Calculated properties

According to PBEsol+DMFT, Ni3AgAu2In6 (R-3) has a largest long-lived d-shell local moment in the paramagnetic state of 0.047 μB, a largest instantaneous d-shell magnetic moment of 0.957 μB and a ratio of the quasiparticle effective mass to the band mass of 1.119.
At the HSE level, LaPtCu4 (F-43m) shows a lowest Γ-point phonon frequency excluding acoustic modes (imaginary reported as negative) of 62.23 cm^-1.
At the TM level, Al2Si2O7 (C2/m) shows a volume of 9.8 Å^3/atom.
At the DFT-LDA level, rock salt CaO (at 12 GPa) (remark: without LO-TO splitting) shows a highest phonon wavenumber at q = 0 (without LO–TO splitting) of 348 cm^-1. Experimentally, CaO (Fm-3m) at ambient pressure has a highest zone-centre phonon of 311 cm⁻¹.
According to rev-vdW-DF2, Fe2AuC (C2/m) has a density of states within about 0.4 eV of the Fermi energy of 0.754 states/eV per atom, a spin polarization around the Fermi energy of -59.81 % and a highest spin magnetic moment among all atomic sites of 1.690 μB.
At the HSE level, Rb2Ba2BiSb (P-4m2) shows a calculated density of 4.256 g cm⁻³, a mean nearest-neighbor separation of 3.658 Å, an a of 5.982 Å, a length of lattice vector c of 16.93 Å and an avg. NN distance at the Rb site (4 neighbors) of 3.664 Å.
At the vdW-DF3-opt2 level, BaSr2ZnSi2O8 (P-3m1) shows a bulk modulus of 110 GPa.
According to MACE-MPA-0 (machine-learned potential), Y2Ga (I4/mmm) has an E_form of -0.40 eV/atom.